Simulation summary

GGA-PBEsol run on Bi2Te2Se (P21/m), (100) surface, 12.3 Å film finished: calculated smallest direct gap = 0.498 eV [experiment: bulk Bi2Te2Se (kawazulite, rhombohedral tetradymite-type, R-3m): band gap 0.3 eV (single crystal, 295 K, infrared reflectance with Kramers-Kronig analysis)]